According to DFT (LDA), Cr2In in No. 139 has a density of electronic states g(E) within roughly 0.2 eV on either side of the Fermi level of 0.932 states/eV per atom and an average electron speed at the Fermi level of 2.818 10⁵ m/s.

At the PBE+D3(BJ) level, a sheet of SnZnSe2 in No. 160 (thickness of 4 layers) shows a cleavage energy of 0.5 J/m2.

At the PET-OMAD-S (machine-learned potential) level, a neutral molybdenum antisite on the selenium site in NbMoS2Se2 in No. 187 (24-atom cell, chemical potentials of the pure elements) (remark: doubtful: it includes the strain energy of another functional's geometry) shows a formation enthalpy of 3.7 eV.

At the r²SCAN+rVV10 level, a substitutional lithium atom (site 1 of 2) in graphite (carbon) in No. 194 (2.08% Li-doped) (remark: doubtful: the cell's symmetry or starting geometry may have kept it from a lower structure) shows a M_tot per cell of 3 μ_B and a maximum local spin moment of 0.459 μ_B.

According to MACE-MPA-0 (machine-learned potential), SnSi2Ge3 in No. 156 (remark: without LO-TO splitting) has a highest optical phonon frequency at Γ of 315 cm^-1.

According to r²SCAN+D3(BJ)-ATM, Ti2SiGeO8 in Immm (remark: doubtful: it includes the strain energy of another functional's geometry) has a formation energy from the elements of -2.8 eV per atom.

According to DFT (LDA), SnSi11 in No. 5 (remark: doubtful: it relaxed to a cell whose proportions differ from the given one's by over 8%) has a V/N of 21 Å^3/atom.

According to r²SCAN+D3(BJ), ordered MoS1.5Se0.5 in No. 6 has a hole conductivity effective mass (directional harmonic mean) of 0.774 mₑ.

According to PBE+D3(BJ), NbS2Br2 in C2/m has an ω_max(Γ) of the simulation cell of 580.3 cm^-1.

At the DFT (r2SCAN) level, the (100) surface of MgHfTiO5 in C2/m (10.0 Å film) shows an EA of 4.7 eV.

According to DFT-PBEsol, vanadium incorporated on the titanium sublattice in rutile (titania) (substitution level 1/8) has a unit-cell edge length a of 4.596 Å, a c of 2.933 Å, a mean dopant-site bond length (CN = 6) of 1.941 Å and a change in average atomic volume of -0.240 %.

According to DFT-PBEsol, Hf4AgCu(100) in No. 12 (11.3-Å-thick slab) has a γ_surf of 2.9 J/m2.

According to hybrid DFT (HSE06), a sheet of gold(I) sulfate in No. 70 (thickness of 2 layers) has a valence band maximum below the vacuum level of 6.3 eV.

According to DFT-PBE, a neutral platinum-site vacancy in a sheet of platinum(IV) sulfide (Pt-rich case, periodic cell with 36 atoms) has a formation enthalpy of 5.0 eV.

According to DFT-PBE, ordered In0.5Ga0.5N(010) in No. 26 (17.5-Å-thick slab) has a calculated lowest direct band-gap energy E_dir of 0.580 eV. When In0.5Ga0.5N (alloy, wurtzite, P63mc) is measured, the band gap is 1.75 eV (film, 295 K, optical absorption).

At the DFT (r2SCAN) level, RuVO4(010) in No. 65 (9.9-Å-thick slab) shows a density of electronic states g(E) within roughly 0.2 eV on either side of the Fermi level of 0.662 states/eV per atom.

According to PET-OMat-S+D3(BJ) (machine-learned potential), 1T-hafnium diselenide has a V/N of 24 Å^3/atom.

According to DFT (r2SCAN), Ag2InGaTe4 in No. 82 has a unit-cell edge length a of 6.437 Å and a c of 12.50 Å.

At the DFT (LDA) level, NbVN2(11-20) in No. 187 (8.6-Å-thick slab) shows a work function φ of 4.2 eV.

According to optB86b-vdW, a neutral W-on-Nb antisite in NbWS4 in P-6m2 (24-atom cell, from the pure elements) (remark: doubtful: it includes the strain energy of another functional's geometry) has a formation enthalpy of 0.6 eV.

According to DFT (r2SCAN), a neutral Se-on-S antisite in Zn2SSe in R3m (28-atom cell, from the pure elements) has a formation enthalpy of 0.2 eV.

At the DFT-PBE level, a neutral Al vacancy in Ga3AlO6 in R3 (40-atom cell) shows a M_tot per cell of 3 μ_B and a maximum local spin moment of 0.339 μ_B.

According to DFT-PBE, NiAl4(110) in No. 87 (13.0-Å-thick slab) has a γ_surf of 0.7 J/m2.

According to HSE06@PBE, a (001) film of hafnium dioxide (ca. 8 Å thick, outermost hafnium exchanged for germanium) has a calculated energy band gap of 4.3 eV.

According to DFT-PBEsol, a neutral silicon-site vacancy (site 3 of 3) in TaSiC2 in No. 156 (36-atom cell, chemical potentials of the pure elements) has a formation enthalpy of 5.1 eV.

At the DFT (r2SCAN) level, the (100) surface of Sr4CuCoN4 in C2/m (6.2 Å film) shows a valence band maximum below the vacuum level of 1.9 eV.

At the DFT-PBEsol level, YInSi2O7 in No. 5 shows a B0 of 147 GPa.

At the DFT-PBEsol level, CoPtRhCuAl8 in No. 65 shows a V/N of 16 Å^3/atom.

According to DFT-PBE, GaSc3O6 in R3 (remark: doubtful: it includes the strain energy of another functional's geometry) has a formation energy from the elements of -3.0 eV per atom.

At the DFT (r2SCAN) level, In substituting for Ge (site 3 of 5) in Ge5Si in P-3m1 (10% In) (remark: doubtful) shows a M_tot per cell of 0.379 μ_B and a maximum local spin moment of 0.142 μ_B.

At the PBE+D3(BJ) level, Ba substituting for Sr in SrH4O3 in Pmc21 (1 in 4) shows an energy of substitution of 0.3 eV.

At the DFT (LDA) level, ordered Sb2S1.5Se1.5 in No. 6 shows an electron effective mass of 0.43 mₑ.